When BaZrO<sub>3</sub> (P6<sub>3</sub>/mmc) is calculated with r2SCAN meta-GGA, the calculated largest energy gap near the Fermi level is 3.721 eV and the calculated energy of the lowest unoccupied state relative to the highest occupied state is 3.721 eV. When BaZrO3 (cubic perovskite, Pm-3m) is measured, the band gap is 4.74 eV (UV-visible transmittance).
When an I-for-Se substitution (I<sub>Se</sub>) (site 1 of 3) in Rb<sub>2</sub>GeSe<sub>3</sub> (C2/m) (5.56% I-doped) is calculated with HSE06@PBE (remark: doubtful), the calculated largest energy gap near the Fermi level is 1.151 eV and the M<sub>tot</sub> per cell is 1 μB.
When GaAl<sub>3</sub>PSb<sub>2</sub>As (Pm) is calculated with SCAN, the calculated largest energy gap near the Fermi level is 0.943 eV and the calculated energy of the lowest unoccupied state relative to the highest occupied state is 0.943 eV.
When N substituting for O in α-quartz SiO2 (P3221) (16.7% N) is calculated with r2SCAN meta-GGA, the calculated largest energy gap near the Fermi level is 3.816 eV and the calculated energy of the lowest unoccupied state relative to the highest occupied state is 1.566 eV. In experiments on undoped SiO2 (α-quartz, P3121), the band gap is 8.9 eV.
We ran DFT (PBEsol) on Si substituting for Al (6-fold site) in theta-Al2O3 (C2/m) (1 in 12) and found that its calculated largest energy gap near the Fermi level is 4.107 eV and its calculated energy of the lowest unoccupied state relative to the highest occupied state is 0.000 eV. In experiments on undoped Al2O3 (θ, C2/m), the band gap is 7.4 eV.
We ran SCAN on neutral Al on the P site (Al<sub>P</sub>) (site 1 of 4) in In<sub>4</sub>AlAsP<sub>4</sub> (Cm) (cell size N<sub>atoms</sub> = 30) and found that its calculated largest energy gap near the Fermi level is 0.581 eV and its calculated energy of the lowest unoccupied state relative to the highest occupied state is 0.000 eV.
We ran r2SCANh on MgZnO2 (R-3m) and found that its calculated largest energy gap near the Fermi level is 3.996 eV and its calculated energy of the lowest unoccupied state relative to the highest occupied state is 3.996 eV. When MgZnO2 (alloy, P63mc) is measured, the band gap is 4.5 eV (film).
When a Cl-for-S substitution (Cl<sub>S</sub>) in a sheet of MoS<sub>2</sub> (7.14% Cl-doped) is calculated with HSEsol, the calculated largest energy gap near the Fermi level is 1.510 eV, the calculated energy of the lowest unoccupied state relative to the highest occupied state is 0.000 eV, the M<sub>tot</sub> per cell is 1 μB and the largest atomic spin magnetic moment is 0.360 μB.
We ran DFT (PBE) on an As atom occupying a Te lattice site (As(Te)) (next to 3 Bi and 3 Sb) in a sheet of GeBiSbTe4 (x_As = 6.25%) and found that its calculated largest energy gap near the Fermi level is 0.475 eV and its calculated energy of the lowest unoccupied state relative to the highest occupied state is 0.000 eV.
When a Ga-for-Sn substitution (Ga<sub>Sn</sub>) in Li<sub>2</sub>ZnSnS<sub>4</sub> (I-4) (substituted fraction x = 1/4) is calculated with DFT (PBE), the calculated largest energy gap near the Fermi level is 2.140 eV and the calculated energy of the lowest unoccupied state relative to the highest occupied state is 0.000 eV. In experiments on undoped Li2ZnSnS4 (Pc), the band gap is 2.87 eV (powder, diffuse reflectance).
When a F-for-O substitution (F<sub>O</sub>) (next to 2 Al and 2 Sc) in ScAlO<sub>3</sub> (R32) (substituted fraction x = 1/24) is calculated with DFT (PBE) (remark: doubtful: the moment doesn't fit the electron count, so bands are partly filled on this k-mesh), the calculated largest energy gap near the Fermi level is 4.292 eV and the calculated energy of the lowest unoccupied state relative to the highest occupied state is 0.000 eV.
When a Cd-for-Li substitution (Cd<sub>Li</sub>) (site 1 of 2) in Li<sub>2</sub>GaAlO<sub>4</sub> (C222<sub>1</sub>) (substituted fraction x = 1/8) is calculated with r2SCAN meta-GGA, the calculated largest energy gap near the Fermi level is 3.752 eV and the calculated energy of the lowest unoccupied state relative to the highest occupied state is 0.000 eV.